First-principles data

| compound | space group | functional | result | experimental value |
|---|---|---|---|---|
| Zn2SiO4 | #148 | rVV10 | volume per atom 12.9 Å3/atom | volume 12.52 Å³/atom (diffraction) |
| fluorite CaF2 | - | OFR2 | formation energy from the elements -3.93 eV/atom | formation enthalpy -1215 kJ/mol (fluorite, 298 K) |
| rocksalt VN | - | r2SCAN | calculated E_gap 0.00 eV | band gap 0 eV (NaCl type, a metal, no gap) |
| InBiBa2Se5 | #36 | r2SCAN0 | formation energy from the elements -1.52 eV/atom | - |
| lawrencite (FeCl2) | #166 | RPBE | net spin moment 1.33 Bohr magnetons per atom | saturation moment per atom 1.467 μB (single crystal, in a saturating field, 4.2 K, saturation magnetisation above the metamagnetic transition) |
| 1T-PdTe2 | - | r2SCAN+D3 | length of lattice vector a 4.047 Å; unit-cell edge length c 5.143 Å | a = 4.03, c = 5.12 Å |
| rock-salt TiC | Fm-3m | LAK | orientation-averaged shear modulus G 196 GPa; polycrystalline Young's modulus E 470 GPa; ν_iso 0.200; elastic stiffness constant C11 534 GPa; elastic stiffness constant C12 125 GPa; elastic stiffness constant C13 125 GPa | shear modulus 186 GPa (face centered cubic), Young's modulus 451 GPa (fcc), Poisson's ratio 0.19, C11 513 GPa (single crystal, 298 K), C12 113 GPa (cubic, single crystal, 298 K) |
| Pt3Nb | #11 | SCAN | length of lattice vector a 4.871 Å; lattice constant b 5.523 Å; unit-cell edge length c 9.288 Å; β angle 100.84 degrees | b = 5.537 Å (on the paper's own axes) |